LDA+SOC predicts that SnIrNiTi (I-4m2, tetragonal) has a largest single-site spin moment (m_max) of 0.354 Bohr magnetons and a largest magnitude of the atomic orbital moment μ_L of 0.028 Bohr magnetons. r2SCAN+rVV10 predicts that CuSiO3 (Pmma, orthorhombic) (uniaxial [010] strain of -3%) (remark: not the ground state) has a largest single-site spin moment (m_max) of 0.691 Bohr magnetons. HISS gives GaInCr2O8 (Imm2, orthorhombic) (lattice parameters set to Mo2InGaO8 values) (remark: doubtful: the cell isn't fully relaxed) a largest single-site spin moment (m_max) of 2.320 Bohr magnetons. r2SCAN+D3(BJ)-ATM predicts that VHfI6 (C2/m, monoclinic) (biaxial ε_∥ = +1.5%, (0001) plane) has a largest single-site spin moment (m_max) of 2.637 Bohr magnetons. BLYP+U gives Na2V2Br5Cl (Amm2) (remark: not the ground state) a largest single-site spin moment (m_max) of 2.708 Bohr magnetons. DFT-PBEsol gives LaNiSb (F-43m) (on the lattice of LuNiSb) a largest single-site spin moment (m_max) of 0.000 Bohr magnetons. mBJ gives ZnCrF6 (R-3) (+2.4% uniaxial strain along [0001]) a largest single-site spin moment (m_max) of 1.602 Bohr magnetons. Experimentally, Ni2SiO4 (Pnma) has an ordered moment of 2.03 μB (for Ni, 2 K, neutron powder diffraction). r2SCAN+rVV10 gives γ-Ni2SiO4 a largest single-site spin moment (m_max) of 1.681 Bohr magnetons.